Volume: theory against experiment

Na2Tl2B10O17 (C2/c). Calculations give 12 Å³/atom with DFT (r2SCAN). Experiment gives 11.89 Å³/atom (diffraction).

WTe4Cl6 (C2/c). Calculations give 29.78 Å³/atom with r2SCAN+rVV10. Measurements give 29.82 Å³/atom (diffraction).

Np3Se4 (I-43d). Calculations give 23.42 Å³/atom with MACE-MPA-0 (machine-learned potential), 25.06 Å³/atom with DFT (r2SCAN) and 22.28 Å³/atom with DFT (PBEsol). In the lab it is 24.56 Å³/atom (diffraction).

MgB7 (Imma). Calculations give 7.85 Å³/atom with r2SCAN+rVV10, 7.81 Å³/atom with DFT (PBEsol), 7.81 Å³/atom with hybrid DFT (HSE06) and 7.87 Å³/atom with DFT (r2SCAN). In the lab it is 7.95 Å³/atom (293 K, diffraction).

Pb2HgCrO6 (P-1). Calculations give 16.35 Å³/atom with r2SCAN+rVV10, 16.82 Å³/atom with DFT (r2SCAN) and 18.68 Å³/atom with DFT (PBE). Experiment gives 16.56 Å³/atom (293 K, diffraction).

C6H5Cu2N5 (P21/c). Calculations give 10.88 Å³/atom with r2SCAN+rVV10. Experiment gives 11.68 Å³/atom (100 K, diffraction).

C8H6ClN3O2S4 (P-1). Calculations give 13.17 Å³/atom with r2SCAN+rVV10. In the lab it is 13.89 Å³/atom (293 K, diffraction).

La3Ni2O6 (I4/mmm). Calculations give 13.57 Å³/atom with PET-MAD-S 1.6 (machine-learned potential), 14.19 Å³/atom with PET-OMat-S (machine-learned potential), 14.03 Å³/atom with DFT (PBE), 13.73 Å³/atom with DFT (r2SCAN), 13.36 Å³/atom with DFT (PBEsol), 13.67 Å³/atom with hybrid DFT (HSE06), 14.06 Å³/atom with SevenNet-0 (machine-learned potential) and 13.29 Å³/atom with HSEsol. Experiment gives 13.83 Å³/atom (298 K, diffraction).